Task: estimate the DFT-PBE result for Ba2BiNbO6 in Fm-3m, #225 (remark: without LO-TO splitting).
Answer: highest optical phonon frequency at Γ 747 cm⁻¹

Q: What does PET-OMat-S (machine-learned potential) give for Zr2MoN3 in P-3m1 (remark: without LO-TO splitting)?
A: The highest optical phonon frequency at Γ is 520 cm⁻¹.

Task: estimate the PET-OMAD-S (machine-learned potential) result for RbN2 in I4/mmm, #139 (remark: without LO-TO splitting).
Answer: highest optical phonon frequency at Γ 1928 cm⁻¹

Task: estimate the PET-MAD-S 1.6 (machine-learned potential) result for TaVS5 in I4mm, #107 (remark: without LO-TO splitting).
Answer: highest optical phonon frequency at Γ 465 cm⁻¹

Q: What does PBE+D3(BJ) give for In3AlO6 in R3, #146 (biaxially strained by -3.6% in the (0001) plane) (remark: without LO-TO splitting)?
A: The highest optical phonon frequency at Γ is 671 cm⁻¹.

Q: What does MACE-MPA-0+D3(BJ) (machine-learned potential) give for In2PSb in P-4m2, #115 (remark: without LO-TO splitting)?
A: The highest optical phonon frequency at Γ is 288 cm⁻¹.

Task: estimate the DFT-r2SCAN result for Zn2InAlO5 in P63/mmc (+2% biaxial strain in the (0001) plane, other dimensions held) (remark: without LO-TO splitting).
Answer: highest optical phonon frequency at Γ 734 cm⁻¹

Q: What does DFT-r2SCAN give for MoSiC2 in P3m1, #156 (uniaxial strain ∥ [0001]: +3%, transverse dimensions constant) (remark: without LO-TO splitting)?
A: The highest optical phonon frequency at Γ is 768 cm⁻¹.

Task: estimate the DFT-PBE result for wurtzite CdTe in P63mc (+1.5% uniaxial strain along [1-100]) (remark: without LO-TO splitting).
Answer: highest optical phonon frequency at Γ 138 cm⁻¹
Experimentally, unstrained CdTe (F-43m) has a highest zone-centre phonon of 141 cm⁻¹ (Raman scattering).

Q: What does DFT-PBEsol give for CdHgZnTe3 in P3m1, #156 (remark: without LO-TO splitting)?
A: The highest optical phonon frequency at Γ is 179 cm⁻¹.

Q: What does PBE+D3(BJ) give for HfPt2S6 in C2/m, #12 (remark: without LO-TO splitting)?
A: The highest optical phonon frequency at Γ is 343 cm⁻¹.

Task: estimate the PET-OMat-S (machine-learned potential) result for Os (osmium) in P6_3/mmc, #194 (remark: without LO-TO splitting).
Answer: highest optical phonon frequency at Γ 206 cm⁻¹

Task: estimate the DFT-r2SCAN result for KNaH2S2 in Pm, #6 (biaxially strained by -1.5% in the (001) plane) (remark: without LO-TO splitting).
Answer: highest optical phonon frequency at Γ 2650 cm⁻¹

Task: estimate the MACE-MPA-0+D3(BJ) (machine-learned potential) result for Hf3Zr2Se10 in P-3m1, #164 (biaxially strained by +1% in the (0001) plane, cell otherwise fixed) (remark: without LO-TO splitting).
Answer: highest optical phonon frequency at Γ 226 cm⁻¹

Task: estimate the DFT-PBE result for LaYAl2O6 in R32, #155 (remark: without LO-TO splitting).
Answer: highest optical phonon frequency at Γ 729 cm⁻¹

Task: estimate the rigid-ion Morse (force field) result for MgZnO2 in Cm, #8 (pressure: 3 GPa) (remark: without LO-TO splitting).
Answer: highest optical phonon frequency at Γ 662 cm⁻¹